MACE-MPA-0 (machine-learned potential) predicts that Se3 Ti2 (R-3c) (+1% (0001) biaxial strain, out-of-plane dimension fixed) has a strain energy of 1.941 meV per atom and an average in-plane normal stress (+ tensile, − compressive) of 1.449 GPa.

r2SCAN predicts that Mn5SbAs4 (Immm) has a D(E) averaged from about 0.2 eV below to about 0.2 eV above EF of 0.293 states/eV per atom, a DOS spin polarization near EF of 63.24 % and a largest local spin magnetic moment μ_spin of 4.170 Bohr magnetons.

PBEsol predicts that Ni6 Ta1 V1 (Cmmm) (uniaxial [100] strain of +2%) has a V/N of 11.5 Å³ per atom.

vdW-DF2 gives Al1 C4 Hf2 Ti1 (Pmmm) a V/N of 12.1 Å³ per atom.

optB88-vdW predicts that Hg1 S1 Se4 Zn4 (R3m) (remark: doubtful: the gap is so narrow that the bands may be crossed or inverted) has a calculated minimum vertical band gap of 0.103 eV.

r2SCAN predicts that ScTiRh (P4/nmm) has a ρ0λ along c of 25.42 10⁻¹⁶ Ω m².

PET-OMat-S+D3(BJ) (machine-learned potential) gives As3 Cd2 P1 Sn2 (C2) (remark: without LO-TO splitting) a highest-frequency Γ mode without LO–TO splitting of 321 cm-1.

OFR2 gives In6BiSbTe4 (C2/m) a V/N of 28.9 Å³ per atom.

PBEsol gives Ag1 La1 Te1 (P4/nmm) (uniaxial [100] strain of -1.5%) (remark: without LO-TO splitting) a highest-frequency Γ mode without LO–TO splitting of 150 cm-1.

r2SCAN predicts that As4 Cd1 In2 Sn1 (I-42m) (remark: without LO-TO splitting) has a highest-frequency Γ mode without LO–TO splitting of 225 cm-1.

PBEsol gives As7 P5 Ru3 (P1) a V/N of 17.3 Å³ per atom.

HSE12s+SOC gives Al2 Cu1 Ni1 (R3m) a V/N of 13.4 Å³ per atom.

HSE06 predicts that LaAu4Ag2 (I4/mmm) has a formation energy per atom of -0.44 eV/atom.

r2SCAN gives Pb2Sn2Se3Te (Pmmm) a calculated E_gap of 0.00 eV.

r2SCAN gives Al3 Ir2 Pt1 Ti3 (P-62m) a formation energy per atom of -0.97 eV/atom.

PET-MAD-S 1.6 (machine-learned potential) predicts that BaLa2Cd (P4mm) has an elastic tensor component C44 of 17.71 GPa, a Poisson's ratio νH in the Hill approximation of 0.276, a speed of sound (longitudinal, polycrystalline) of 2.667 km s⁻¹, a S-wave velocity of the polycrystalline material of 1.484 km s⁻¹ and a Debye temperature from elastic constants of 147.5 K.

PET-OMAD-S (machine-learned potential) gives Au1 Ti3 (P4/mmm) (biaxially strained by +1% in the (001) plane) a strain energy of 0.351 meV per atom and an average in-plane normal stress (+ tensile, − compressive) of 0.296 GPa.

B1WC predicts that LiAlS2 (R-3m) has a V/N of 19.0 Å³ per atom.

HSE06 predicts that Ga1 Ir2 Ni1 (P4/mmm) has a minimum optical phonon frequency ω_min at the Γ point (imaginary modes negative) of 86.13 cm-1.

PBEsol gives Au1 Ir1 Mn1 Pt1 (Pmmm) (remark: not the ground state) a formation energy per atom of 0.01 eV/atom.

HSE06 predicts that Mo2GaC MAX phase (P63/mmc) (remark: without LO-TO splitting) has a highest-frequency Γ mode without LO–TO splitting of 645 cm-1.

LDA gives rock-salt ZnTe (Fm-3m) a formation energy per atom of -0.15 eV/atom. Experiment gives ZnTe (F-43m) a formation enthalpy of -119 kJ/mol, or -0.618 eV per atom (at 298 K).

revPBE0 gives ordered In0.25Ga0.75As (Pm) a calculated minimum vertical band gap of 1.507 eV. When In0.25Ga0.75As (alloy, F-43m) is measured, the band gap is 1.18 eV (film, strained on GaAs, optical measurement).

SCAN gives Se6 Sn2 Te1 (P-31m) a harmonic average of the effective mass of holes over crystal directions of 1.074 m0.